First-principles data

[vdW-DF-cx] InB4Sb5 [Imm2]: electronic DOS in a window of about ±0.2 eV centered on the Fermi energy = 0.094 states/eV per atom
[DFT-r2SCAN] Ba2Pt2Zn [R-3m], constrained to the Ba2Rh2Zn lattice: ⟨d_NN⟩ = 2.853 Å, average distance from the Pt site to its 7 nearest neighbors = 2.831 Å
[optB88-vdW] HfZr2Cu [P4/mmm], (001)-plane biaxial strain: +1.6%, cell clamped out of plane: electronic DOS in a window of about ±0.2 eV centered on the Fermi energy = 0.889 states/eV per atom, Fermi-surface average of v_F = 2.848 10⁵ m/s, energy difference ΔE with respect to the unstrained lattice = 8.004 meV per atom, mean biaxial stress (tension positive) = 3.747 GPa
[DFT-HSE06] Rb4TeHI [I4mm]: calculated band gap = 2.89 eV
[DFT (LDA)] CsSnTe2S [P1]: formation energy from the elements = -0.64 eV per atom
[DFT-r2SCAN] fluorite-type CoSi2 [Fm-3m], +3% biaxial strain in the (110) plane, other dimensions held: ⟨d_NN⟩ = 2.339 Å, d_min(Si–first shell) = 2.339 Å, longest Si–neighbour distance in the first coordination sphere = 2.356 Å
[DFT-PBEsol] Lu4S3O4 [Amm2]: lowest ω_opt(Γ) (< 0 if imaginary) = 85.28 cm⁻¹, mean high-frequency relative permittivity = 6.771, long-wavelength refractive index n_∞ averaged over polarisation directions = 2.602
[DFT-PBEsol] V2Pd [P4/nmm]: electronic DOS in a window of about ±0.2 eV centered on the Fermi energy = 0.872 states/eV per atom, polycrystalline shear modulus in the Voigt-Reuss-Hill approximation = 53.64 GPa, Young's modulus (Voigt–Reuss–Hill average) = 147.8 GPa, elastic tensor component C11 = 270.3 GPa, elastic tensor component C12 = 162.4 GPa, elastic tensor component C13 = 172.7 GPa
[DFT-HSE06] NbTiSi [I4/mmm]: atomic volume = 15.6 Å³/atom
[Stillinger-Weber (force field)] CdS [R3m], (0001)-plane biaxial strain: +2.25%, cell clamped out of plane (remark: without LO-TO splitting): highest-frequency Γ mode without LO–TO splitting = 369 cm⁻¹ [expt.: CdS (F-43m): highest zone-centre phonon = 246 cm⁻¹ (film, 4.1 nm, 100 K, in situ resonant Raman)]
[MACE-MPA-0+D3(BJ) (machine-learned potential)] B1 ZnO, +1.8% shear, axes [110] and [001]: energy difference ΔE with respect to the unstrained lattice = 0.903 meV per atom, τ_shear = 1.613 GPa
[r2SCAN+D4] BaAlGaB2O7 [R3], +2.4% [11-20] uniaxial strain: lowest ω_opt(Γ) (< 0 if imaginary) = 47.89 cm⁻¹, mean high-frequency relative permittivity = 2.507, long-wavelength refractive index n_∞ averaged over polarisation directions = 1.583